Computed values

r²SCAN+SOC gives Mg2ZrPt3 (P4/mmm, No. 123) (remark: doubtful) a density of states within about 0.2 eV of the Fermi level of 0.455 states/eV per atom.
PBEsol predicts that CsOsF6 (R-3m, No. 166) has a shear modulus (Hill average) of 5.61 GPa, a Young's modulus (Hill average) of 14.73 GPa, an elastic constant C11 of 24.72 GPa, an elastic constant C12 of 10.07 GPa, an elastic constant C13 of 5.73 GPa and an elastic constant C33 of 25.92 GPa.
r²SCAN gives NbO-type WN (biaxial ε_∥ = +1%, (001) plane) a density of 14.06 g/cm³, a mean distance to the nearest neighbour of 2.053 Å, a shortest distance from W to its first shell of neighbours of 2.043 Å, a longest distance from W to its first shell of neighbours of 2.071 Å and a strain normal to the (001) plane of -0.332 %. As measured, unstrained WN (phase not stated) has a density of 15940 kg/m³.
HSE06 gives MgCd3SeS3 (Amm2, No. 38) a highest zone-centre vibration of the computed cell of 305.0 cm⁻¹.
optB88-vdW gives Ba2SrCaSb2 (P-4m2, No. 115) a shear modulus (Hill average) of 11.46 GPa, a Young's modulus (Hill average) of 30.13 GPa, an elastic constant C11 of 44.37 GPa, an elastic constant C12 of 17.01 GPa, an elastic constant C13 of 17.97 GPa and an elastic constant C33 of 48.53 GPa.
SOGGA predicts that TeO2 (Fdd2, No. 43) (remark: doubtful: it relaxed to a cell whose proportions differ from the given one's by over 8%) has a volume of 15 Å³ per atom. Experimentally, TeO2 (P41212) has a volume of 14.70 Å³/atom (diffraction).
r²SCAN+D3(BJ) gives Ti2PS2 (C2/m) a lattice constant a of 5.947 Å, a lattice constant b of 3.439 Å, a lattice constant c of 8.783 Å, a density of 3.622 g/cm³, a mean distance to the nearest neighbour of 2.425 Å and a mean distance from P to its 6 nearest neighbours of 2.473 Å.
PBEsol predicts that PdAg3 (P6_3/mmc, No. 194) has a phonon-limited resistivity at 300 K of 2 μΩ cm.